DFT results

Q: What does hybrid DFT (HSE06) give for chalcopyrite BeGeN2?
A: The calculated lowest direct bandgap is 4.53 eV, the calculated fundamental gap including spin–orbit effects is 4.45 eV, the ρ is 4.99 g/cm^3 and the decomposition energy ΔE_d (compound minus competing phases) is 6 meV atom⁻¹.
As measured, BeGeN2 (Pmc21) has a band gap of 4.9 eV (powder, diffuse reflectance).

Q: What does DFT (r2SCAN) give for hydrogen at an interstitial site (H_i) in WNb [Pm-3m, cubic] (remark: in a cell of 8 atoms)?
A: The binding energy of a single interstitial H atom is 0.16 eV and the relaxation volume of one H interstitial is 2.8 Å^3.

Q: What does hybrid DFT (HSE06) give for RbCa2Mo2O8(OH)·H2O [Cc, monoclinic]?
A: The formation energy is -2.1 eV atom⁻¹.

Task: estimate the DFT (r2SCAN) result for GaAuMg [P-62m, hexagonal].
Answer: ρ 9.10 g/cm^3, decomposition energy ΔE_d (compound minus competing phases) -34 meV atom⁻¹, energy of cohesion 3.11 eV atom⁻¹ and DOS at E_F 0.27 per eV per atom